PET-OMat-S (machine-learned potential) gives a 2D form of Zr$_{2}$Sn$_{2}$S$_{4}$TeSe$_{3}$ a ΔH$_{f}$ of -0.8 eV atom⁻¹.
DFT (PBEsol) predicts that LaO (lanthanum monoxide) (space group Fm$\bar{3}$m) has a ΔH$_{f}$ of -3.0 eV atom⁻¹.
rev-vdW-DF2 gives a sheet of SnBiSbSe4 (space group R3m) (1 layer) a ΔH$_{f}$ of -0.3 eV atom⁻¹.
DFT (PBE) gives Ta$_{4}$InTe$_{4}$Se$_{4}$ (space group F$\bar{4}$3m) a ΔH$_{f}$ of -0.5 eV atom⁻¹.
DFT (LDA) predicts that rock-salt HfN (space group Fm-3m) has a ΔH$_{f}$ of -2.2 eV atom⁻¹. As measured, it has a formation enthalpy of -369.2 kJ/mol (298.15 K).
PET-OMat-S (machine-learned potential) gives CoPtNi$_{2}$Si$_{4}$ (space group Pm) a ΔH$_{f}$ of -0.5 eV atom⁻¹.
PET-MAD-S 1.6 (machine-learned potential) gives K$_{2}$RbBi (space group Fm$\bar{3}$m) a ΔH$_{f}$ of -0.5 eV atom⁻¹.
MACE-MPA-0 (machine-learned potential) predicts that Zn$_{4}$SnGeSi$_{2}$O$_{12}$ (space group R3) has a ΔH$_{f}$ of -1.9 eV atom⁻¹.
DFT (PBEsol) predicts that Sr$_{3}$CaMg$_{8}$ (space group P3m1) has a ΔH$_{f}$ of -0.1 eV atom⁻¹.
PET-OMat-S (machine-learned potential) gives a sheet of TiSnSe4 (space group P2/m) (1 layer) (remark: doubtful: it includes the strain energy of another functional's geometry) a ΔH$_{f}$ of -0.7 eV atom⁻¹.
DFT (PBEsol) gives LaNiSi (space group I4$_{1}$md) (remark: doubtful: it includes the strain energy of another functional's geometry) a ΔH$_{f}$ of -0.7 eV atom⁻¹.
DFT (LDA) predicts that a 2D form of WMoTe$_{4}$ (space group Pmn2$_{1}$) (1-layer) (remark: doubtful: it includes the strain energy of another functional's geometry) has a ΔH$_{f}$ of -0.1 eV atom⁻¹.
DFT (PBEsol) predicts that InAlO$_{3}$ (space group R32) has a ΔH$_{f}$ of -2.4 eV atom⁻¹.
SevenNet-l3i5 (machine-learned potential) predicts that a 2D form of VS$_{2}$ (vanadium(IV) sulfide) (space group P$\bar{3}$m1) (1-layer) (remark: doubtful: it includes the strain energy of another functional's geometry) has a ΔH$_{f}$ of -0.8 eV atom⁻¹.
SCAN predicts that SrSi2 (space group P4332) (remark: doubtful: it includes the strain energy of another functional's geometry) has a ΔH$_{f}$ of -0.4 eV atom⁻¹. In experiments on SrSi2 (I41/amd), the formation enthalpy is -120.9 kJ/mol (298 K, Knudsen effusion mass spectrometry and weight loss).
DFT (PBE) gives MgSnS$_{2}$ (space group P4/mmm) a ΔH$_{f}$ of -0.8 eV atom⁻¹.
DFT (PBEsol) predicts that RuNiGe2 (space group P21/m) has a ΔH$_{f}$ of -0.3 eV atom⁻¹.
DFT (PBEsol) predicts that Co$_{3}$NiAg$_{4}$Cu$_{8}$ (space group P3m1) has a ΔH$_{f}$ of 0.2 eV atom⁻¹.
PBE+D3(BJ) gives Mg$_{3}$CdH$_{6}$F$_{2}$ (space group Amm2) (remark: doubtful: it includes the strain energy of another functional's geometry) a ΔH$_{f}$ of -0.8 eV atom⁻¹.
PET-MAD-S 1.6 (machine-learned potential) predicts that Ag3In2 (space group R-3m) has a ΔH$_{f}$ of 0.0 eV atom⁻¹.
SCAN predicts that ZrGe$_{2}$SiO$_{8}$ (space group Cmmm) (remark: doubtful: it includes the strain energy of another functional's geometry) has a ΔH$_{f}$ of -2.5 eV atom⁻¹.
DFT (r2SCAN) predicts that HfTi$_{3}$N$_{2}$ (space group Amm2) has a ΔH$_{f}$ of -1.4 eV atom⁻¹.
PBE+D3(BJ) predicts that Ag$_{3}$Cu$_{3}$Sn$_{2}$ (space group Pmm2) (remark: doubtful: it includes the strain energy of another functional's geometry) has a ΔH$_{f}$ of 0.1 eV atom⁻¹.
PET-OMat-S (machine-learned potential) gives In$_{3}$Ga$_{3}$AsP$_{4}$Sb (space group Pm) a ΔH$_{f}$ of -0.2 eV atom⁻¹.